We ran r2SCAN+D3(BJ) on C16H6F4N2O2 (space group No. 14) (under an applied pressure of 2 GPa) (remark: doubtful: two programs disagree under rVV10) and found that its cell parameter along the b axis is 4.470 Å. As measured, C16H6F4N2O2 (P21/c) has a = 12.708, b = 4.634, c = 11.596 Å (single crystal, 100 K, synchrotron single-crystal X-ray diffraction, on the paper's own axes).
When Ni2CuSe6 (space group No. 12) (+1% axial strain in the [010] direction) is calculated with DFT (PBEsol), the cell parameter along the b axis is 3.603 Å.